Calculated properties

rhombohedral Sn₆CuCo (space group R3̄, no. 148)
functional: PBEsol
lattice constant a: 6.063 Å
lattice constant c: 17.01 Å
density: 7.679 g/cm³
mean distance to the nearest neighbour: 2.500 Å
shortest distance between two atoms: 2.484 Å

chalcopyrite CuBS₂
functional: r2SCAN
lattice constant a: 4.991 Å
lattice constant c: 9.037 Å
experiment: a = 5.044, c = 8.947 Å (powder X-ray diffraction)

CsI2Br (space group Pnma)
functional: r2SCAN
lattice constant a: 10.98 Å
lattice constant b: 6.722 Å
lattice constant c: 9.861 Å

triclinic GaCrSe₃ (space group P1̄, no. 2), Ge dopant on a Ga site (Ge_Ga), 1 of 6 replaced
functional: r2SCAN+rVV10
lattice constant a: 3.717 Å
lattice constant b: 6.341 Å
lattice constant c: 9.952 Å
mean distance from the doped site to its 4 nearest neighbours: 2.499 Å
change in volume per atom: -0.697 %

orthorhombic Co₆ZrGe₆ (space group Immm, no. 71), Si dopant on a Ge site (Si_Ge) (site 3 of 3), 1 of 12 replaced
functional: r2SCAN
lattice constant a: 5.023 Å
lattice constant b: 7.650 Å
lattice constant c: 8.666 Å
mean distance from the doped site to its 6 nearest neighbours: 2.368 Å
change in volume per atom: -0.761 %

tetragonal In₃Sc₂Sr (space group P4/mmm, no. 123), Pb dopant on an In site (Pb_In) (14-fold site), 1 of 12 replaced
functional: r2SCAN
lattice constant a: 3.698 Å
lattice constant c: 11.29 Å
mean distance from the doped site to its 14 nearest neighbours: 3.327 Å
change in volume per atom: 0.649 %

monoclinic AlGa₅InSb₇ (space group Cm, no. 8), Se dopant on a Sb site (Se_Sb) (site 4 of 7), 1 of 21 replaced
functional: r2SCAN
lattice constant a: 7.602 Å
lattice constant b: 4.396 Å
lattice constant c: 25.11 Å
mean distance from the doped site to its 4 nearest neighbours: 2.680 Å
change in volume per atom: 0.169 %

HgGa2S2Se2 (space group C2)
functional: r2SCAN
lattice constant a: 7.962 Å
lattice constant b: 10.53 Å
lattice constant c: 5.654 Å
β of the conventional cell: 133.7 °

rhombohedral BiLa₂S (space group R3̄m, no. 166), Sr dopant on a La site (Sr_La), 1 of 14 replaced
functional: r2SCAN
lattice constant a: 4.454 Å
lattice constant c: 21.75 Å
mean distance from the doped site to its 6 nearest neighbours: 3.179 Å
change in volume per atom: 0.598 %

orthorhombic La₂MgBaO₅ (space group Immm, no. 71)
functional: HSE06
lattice constant a: 3.879 Å
lattice constant b: 6.036 Å
lattice constant c: 11.88 Å
density: 6.202 g/cm³
mean distance to the nearest neighbour: 2.291 Å
mean distance from La to its 7 nearest neighbours: 2.479 Å

rhombohedral stannic sulfide (space group R3̄m, no. 166), Rh dopant on a Sn site (Rh_Sn) (site 2 of 2), 1 of 12 replaced
functional: r2SCAN+D3(BJ)
lattice constant a: 3.657 Å
lattice constant c: 52.25 Å
mean distance from the doped site to its 6 nearest neighbours: 2.389 Å
change in volume per atom: -2.653 %

triclinic Rb₂B₂Se₇ (space group P1̄, no. 2)
functional: HSE06
lattice constant a: 7.469 Å
lattice constant b: 8.961 Å
lattice constant c: 11.43 Å

monoclinic In₃NAsSb (space group Cm, no. 8)
functional: r2SCAN
lattice constant a: 13.85 Å
lattice constant b: 4.124 Å
lattice constant c: 5.836 Å

rhombohedral Sn₃GeSi₁₀ (space group R3m, no. 160)
functional: r2SCAN
lattice constant a: 4.031 Å
lattice constant c: 69.29 Å

ZrTiGe2O8 (space group Cm)
functional: PBEsol
lattice constant a: 11.98 Å
lattice constant b: 3.805 Å
lattice constant c: 6.632 Å

monoclinic Zn₃Hg₂CdTe₆ (space group Cm, no. 8)
functional: r2SCAN
lattice constant a: 14.85 Å
lattice constant b: 4.469 Å
lattice constant c: 12.72 Å